Experiment gives unstrained BaTi2O5 (C2) a band gap of 3.4 eV (single crystal, optical absorption edge). With B3PW91, we obtain for barium dititanate [Pnma] ((100) in-plane biaxial strain of +1.5%) a theoretical band gap of 4.66 eV.
Calculations on PbCdSe<sub>2</sub> [P3m1] with r2SCAN meta-GGA yield a theoretical band gap of 1.24 eV.
Calculations on Pb<sub>2</sub>HgS<sub>2</sub>I<sub>2</sub> [C2/m] with DFT-LDA yield a volume of 30.1 Å³/atom.
Calculations on AgNa<sub>2</sub>VSe<sub>4</sub> [I-42m] with PET-OMat-S+D3(BJ) (machine-learned potential) yield a lowest optical phonon at the zone centre (negative if imaginary) of -68.85 cm⁻¹.
Calculations on TiNbPd<sub>8</sub> [P4/m] (pressurized to 2 GPa) with HISS yield a volume of 14.8 Å³/atom.
Measurements on AgGaSe2 (I-42d) at ambient pressure find a band gap of 1.83 eV. Calculations on chalcopyrite AgGaSe2 [I-42d] (at 1 GPa) with rMGGAC (remark: doubtful: the run may have ended in a false, metastable or unconverged electronic or spin state) yield a theoretical smallest direct gap of 1.796 eV.
With DFT (PBEsol), we obtain for Nb3WMo4 [P4/mmm] (remark: without LO-TO splitting) a top optical phonon of 259 cm-1.
With GW (G0W0 from r²SCAN), we obtain for Cu<sub>6</sub>Si<sub>2</sub>O<sub>7</sub> [P2/c] a theoretical band gap of 1.28 eV.
With r2SCAN meta-GGA, we obtain for ReFeCoGe [F-43m] a volume of 12.5 Å³/atom.
With HSE06 hybrid DFT, we obtain for MgIn2Se2Te2 [C2] a mean electron mass of 0.18 m_e.
Calculations on carbon diselenide [Pnma] with mTASK (remark: doubtful) yield a mean electron mass of 1.50 m_e.
With r2SCAN meta-GGA, we obtain for In<sub>2</sub>Al<sub>6</sub>As<sub>7</sub>Bi [P3m1] a volume of 25.2 Å³/atom.
Calculations on Mg<sub>3</sub>LiHg<sub>2</sub> [P4/mmm] with HSE06 hybrid DFT yield a density of states within about 0.2 eV of the Fermi level of 0.220 states/eV per atom.
With r2SCAN meta-GGA, we obtain for SrPdPO<sub>6</sub> [P312] an elastic constant C44 of 46.02 GPa, a Poisson's ratio (Hill average) of 0.303, a longitudinal speed of sound in a polycrystal of 6.431 km/s, a transverse speed of sound in a polycrystal of 3.417 km/s and an elastic Debye temperature of 490.8 K.
Calculations on Mg8SeTe7 [Pmm2] with DFT (PBEsol) yield an energy of formation of -0.87 eV/atom.
With DFT (PBEsol), we obtain for TaPt<sub>2</sub>Al<sub>3</sub> [P4/mmm] a density of states within about 0.2 eV of the Fermi level of 0.400 states/eV per atom.
Calculations on Fe<sub>5</sub>PtPd<sub>3</sub>Ni [P4mm] with SOGGA yield a density of states within about 0.2 eV of the Fermi level of 0.698 states/eV per atom, a spin polarisation near the Fermi level of -54.29 % and a largest spin moment on one atom of 2.884 μB.
Calculations on Zr<sub>4</sub>Mo<sub>2</sub>C<sub>3</sub> [P3m1] with SCAN yield a density of states within about 0.2 eV of the Fermi level of 0.943 states/eV per atom.
Calculations on BaYPt4 [F-43m] with r²SCAN-L yield a theoretical band gap of 0.00 eV.
Calculations on Mn2Pd5Si [Pbam] with r2SCAN meta-GGA (remark: not the ground state) yield a volume of 14.6 Å³/atom.
Calculations on gallium ferrite [P6<sub>3</sub>/mmc] (90° spin spiral) with DFT (PBEsol) (remark: doubtful: differences from other cells or methods may come from unequal k-meshes, smearings or other settings) yield an energy relative to the parallel start of -4.127 meV per Fe atom.
Calculations on Sr3Tl [P4/mmm] (on the lattice of Sr3Al) with HSE12s yield a shear modulus (Hill average) of 11.49 GPa, a Young's modulus (Hill average) of 29.04 GPa, an elastic constant C11 of 34.54 GPa, an elastic constant C12 of 12.37 GPa, an elastic constant C13 of 15.80 GPa and an elastic constant C33 of 27.23 GPa.
Calculations on C<sub>31</sub>H<sub>19</sub>N<sub>3</sub> [Cc] ((001) in-plane biaxial strain of -1%) with HSE06+D3(BJ) yield a theoretical smallest direct gap of 3.169 eV.
With optB86b-vdW, we obtain for Ba<sub>2</sub>TaGeO<sub>6</sub> [P4/mmm] a theoretical band gap of 0.00 eV.
With r²SCAN+rVV10, we obtain for PtS<sub>2</sub>F<sub>2</sub> [C2/m] (pressurized to 1.5 GPa) a lattice constant a of 6.948 Å, a lattice constant b of 3.133 Å, a lattice constant c of 8.540 Å, a density of 5.581 g/cm³, a mean distance to the nearest neighbour of 1.964 Å and a shortest distance from Pt to its first shell of neighbours of 2.021 Å.
With M06-SX, we obtain for Hf<sub>3</sub>PtSe<sub>8</sub> [P1] ((001) in-plane biaxial strain of -2%) a theoretical band gap of 1.14 eV.
With r²SCAN+rVV10, we obtain for Pt5PbP [P4/mmm] a volume of 16.2 Å³/atom.
With DFT (PBEsol), we obtain for V<sub>2</sub>Bi<sub>5</sub>O<sub>12</sub> [C2/m] (ISPIN = 1) a volume of 13.9 Å³/atom.
Calculations on MgPb<sub>2</sub>Hg<sub>2</sub>Te<sub>5</sub> [Imm2] with PET-OMat-S (machine-learned potential) yield a volume of 41.0 Å³/atom.
With optPBE-vdW, we obtain for Ta2AuNiCu2In2 [P-4m2] an energy of formation of 0.12 eV/atom.
With N12-SX, we obtain for Mg2Cu3SbO6 [R-3c] (-1.6% biaxial strain in the (10-10) plane) a theoretical band gap of 2.66 eV.
Calculations on Nb12InAl3 [Pmmm] with DFT (PBEsol) yield a theoretical band gap of 0.00 eV.